Computed values

When monoclinic Sr2Ni2CP2 (space group C2/m, no. 12) is calculated with MACE-MPA-0 (machine-learned potential), the lowest optical phonon at the zone centre (negative if imaginary) is 33.14 cm⁻¹.

When rhombohedral Hf2Zr2C3O (space group R-3m, no. 166) (15 GPa) is calculated with r2SCAN, the density of states within about 0.2 eV of the Fermi level is 0.270 states/eV per atom, the shear modulus (Hill average) is 187.7 GPa, the Young's modulus (Hill average) is 462.5 GPa, the elastic constant C11 is 543.7 GPa, the elastic constant C12 is 150.1 GPa and the elastic constant C13 is 180.6 GPa.

When hexagonal Mg4IrPtAl2 (space group P-6m2, no. 187) (4 GPa) is calculated with r2SCAN, the lattice constant a is 4.283 Å, the lattice constant c is 8.497 Å, the density is 6.623 g/cm³, the mean distance to the nearest neighbour is 2.637 Å, the shortest distance from Al to its first shell of neighbours is 2.473 Å and the longest distance from Al to its first shell of neighbours is 2.473 Å.

When orthorhombic FeIr2Co (space group Pmmn, no. 59) is calculated with PBEsol (remark: doubtful), the net moment is 0.60 μB per atom.

We ran SCAN+rVV10 on YAgSe2 (space group C2/m) (-1.5% biaxial strain in the (100) plane) and found that its hole mass (harmonic mean over directions) is 0.378 m_e.

When KMg4As3 (space group R-3m) is calculated with PBEsol, the volume is 24.9 Å³ per atom.

When tetragonal Fe3Al (space group I4/mmm, no. 139) is calculated with r2SCAN+SOC, the density of states within about 0.2 eV of the Fermi level is 0.800 states/eV per atom, the largest spin moment on one atom is 2.515 μB and the largest orbital moment on one atom, in size is 0.064 μB. Experiment gives Fe3Al (Fm-3m) an ordered moment of 1.5 μB (for Fe).

When monoclinic C14H14Cl2N2O4Pt (space group C2/c, no. 15) is calculated with HSE06+D3 (remark: doubtful), the hole mass (harmonic mean over directions) is 9.216 m_e.

We ran PBEsol on tetragonal TiAgGe2 (space group P4/nmm, no. 129) and found that its lowest optical phonon at the zone centre (negative if imaginary) is 60.60 cm⁻¹.

We ran r2SCAN on tetragonal NbGeO4 (space group I-4, no. 82) (remark: doubtful: two programs disagree under PBEsol) and found that its energy of formation is -1.96 eV per atom.

When rhombohedral LaKSeTe (space group R3m, no. 160) is calculated with WC, the hole mass (harmonic mean over directions) is 0.569 m_e.

We ran HSE03 on monoclinic Co2Pt2Ni3 (space group C2/m, no. 12) (+2.4% axial strain along [010] at fixed cross-section) and found that its net moment is 1.13 μB per atom.